DFT results

HgZn2S2Se(11-20) [P3m1] (d_slab = 6.0 Å) was studied in hybrid DFT (HSE06), where its computed smallest direct gap equals 2.547 eV. An O-on-C substitution (O_C) in HfZrC [P3m1] (1 out of 9) was studied in r2SCAN+D3(BJ)-ATM, where its density of states within about 0.4 eV of the Fermi level equals 0.716 states/eV per atom. Within PBEsol+SOC, the (111) surface of Mn3Ir [Pm-3m] (4.1 Å film) (remark: doubtful: the cells may be in different spin or electronic states, so their differences needn't come from the stated change) is found to have a largest spin moment on one atom of 0.000 μB. Within MVS, IrCuAl2 [Cmme] is found to have a density of states within about 0.4 eV of the Fermi level of 0.077 states/eV per atom. Within HISS, NiTeO4(110) [Imma] (d_slab = 6.4 Å) (remark: not the ground state; doubtful: it includes the strain energy of another functional's geometry) is found to have a surface energy of 1.60 J/m². Within mBEEF, Cu4Pd2AuSn [Amm2] (remark: doubtful: it includes the strain energy of another functional's geometry) is found to have an energy of mixing from Cu6AuSn and Pd6AuSn in the P-6m2 structure of -83.16 meV/atom. Within hybrid DFT (HSE06), a neutral N vacancy (V_N) (site 1 of 2) in Hf5CN4 [I4/mmm] (supercell size: 50 atoms) is found to have a density of states within about 0.4 eV of the Fermi level of 0.232 states/eV per atom. Within DFT (LDA), an ultrathin sheet of Mo2S3Se [Pmc2_1] (N = 4 layers) (remark: doubtful) is found to have an electron affinity of 5.58 eV. La5SnTe4(110) [I4/m] (d_slab = 14.4 Å) was studied in HSE03, where its computed band gap equals 0.00 eV. In experiments on ScB2 (P6/mmm), the formation enthalpy is -63.3 kcal/mol (298 K). AlB2-type scandium diboride was studied in DFT (LDA) (remark: doubtful: it includes the strain energy of another functional's geometry), where its energy of formation equals -0.91 eV per atom. The neutral K self-interstitial (K_i) in Rb2KTeH [P4/mmm] (40-atom simulation cell, with respect to the elemental phases) was studied in DFT (LDA) (remark: doubtful: it includes the strain energy of another functional's geometry), where its defect formation energy equals 1.60 eV. Within DFT-PBEsol, Ag2SbS3(010) [Imm2] (d_slab = 11.8 Å) (remark: doubtful: the cells may differ in a second way, such as a distortion that only some of them made, so their differences needn't come from the stated change) is found to have a surface energy of 0.28 J/m². Within N12, a neutral Ag vacancy (V_Ag) in Au2Ag [I4_1/amd] (supercell size: 24 atoms) is found to have a density of states within about 0.4 eV of the Fermi level of 0.307 states/eV per atom. Within N12, La2RhAl4Ge2(100) [I4/mmm] (d_slab = 8.5 Å) is found to have a density of states within about 0.2 eV of the Fermi level of 0.610 states/eV per atom. A Se-on-Te substitution (Se_Te) (site 4 of 5) in Hg3Zn2Te5 [Cm] (1 out of 15) was studied in r2SCAN+D3(BJ), where its computed gap between filled and empty levels equals 0.140 eV. A neutral N vacancy (V_N) (next to 3 In and 3 Y) in YSc3In2N6 [P-3m1] (supercell size: 36 atoms) was studied in hybrid DFT (HSE06) (remark: doubtful), where its net spin moment of the cell equals 0.500 μB and its largest spin moment on one atom equals 0.058 μB. Within PET-MAD-S 1.6 (machine-learned potential), the (11-20) surface of Ti4GaC2Se [P-6m2] (6.3 Å film) is found to have a surface energy of 2.16 J/m². Zr4NiP [P4/mcc] was studied in hybrid DFT (HSE06), where its density of states within about 0.4 eV of the Fermi level equals 0.644 states/eV per atom. Within HISS, a N-on-O substitution (N_O) in Ba2ScBiO6 [R-3] (1 out of 18) (remark: doubtful) is found to have a computed widest gap near the Fermi level of 2.631 eV. Within DFT-PBEsol, MgPb3S2SeTe [I4mm] is found to have a volume of 27.1 Å³ per atom. HfIrCoAl(110) [F-43m] (d_slab = 4.3 Å) was studied in hybrid DFT (HSE06), where its net moment equals 0.19 μB per atom. Within hybrid DFT (HSE06), Ba4MgZn3Ge4 [Imm2] (remark: doubtful: it includes the strain energy of another functional's geometry) is found to have an energy of mixing from BaZnGe and BaMgGe in the P63/mmc structure of 9.897 meV/atom. Measurements on VMoO5 (P4/n) find an ordered moment of 0.41 μB (for V, 2 K, neutron powder diffraction). Within DFT (r2SCAN), vanadyl molybdate (VMoO5) [P4/n] is found to have a density of states within about 0.4 eV of the Fermi level of 0.088 states/eV per atom, a spin polarisation near the Fermi level of 44.14 % and a largest spin moment on one atom of 0.896 μB. Within hybrid DFT (HSE06), Fr2Zn2Te3(010) [C2/m] (d_slab = 11.2 Å) (remark: doubtful: the cell's symmetry or starting geometry may have kept it from a lower structure) is found to have a computed smallest direct gap of 2.166 eV.